Simulation summary

## O$_3$PbZr (space group P4mm, No. 99)
r²SCAN results
average volume per atom: 14.6 Å³ per atom
experiment: O3PbZr (Pbam): volume 14.27 Å³/atom (100 K, diffraction)

## NiAgCu2 (space group R3m), -1% uniaxial strain along [0001]
EAM (force field) results
average volume per atom: 13.3 Å³ per atom